Within GGA-PBE, GeSnSTe [P4/mmm] (remark: without LO-TO splitting) is found to have a top zone-centre optical mode of 121 cm-1. Within PET-OMat-S (machine-learned potential), YReFe2Si2 [Cmmm] (remark: without LO-TO splitting) is found to have a top zone-centre optical mode of 448 cm-1. Al2B2N2AsP [P-6m2] (+3.6% [11-20]/[0001] shear strain) was studied in PBE+D3(BJ) (remark: without LO-TO splitting), where its top zone-centre optical mode equals 1011 cm-1. La2LuScO6 [P-6m2] was studied in SevenNet-l3i5 (machine-learned potential) (remark: without LO-TO splitting), where its top zone-centre optical mode equals 594 cm-1. Within r²SCAN, brannerite-type ThTi2O6 (uniaxially strained by +2% along [001]) (remark: without LO-TO splitting) is found to have a top zone-centre optical mode of 744 cm-1. Experimentally, unstrained ThTi2O6 (brannerite (monoclinic), C2/m) has a highest zone-centre phonon of 765 cm⁻¹ (ceramic, Raman spectroscopy). Within SevenNet-l3i5 (machine-learned potential), SrBaPb2S6 [I-42m] (remark: without LO-TO splitting) is found to have a top zone-centre optical mode of 508 cm-1. Zn6WO8 [Fm-3m] was studied in PBE+U (remark: without LO-TO splitting), where its top zone-centre optical mode equals 586 cm-1. Within RPBE, TiMoN2 [P-3m1] (remark: without LO-TO splitting) is found to have a top zone-centre optical mode of 575 cm-1.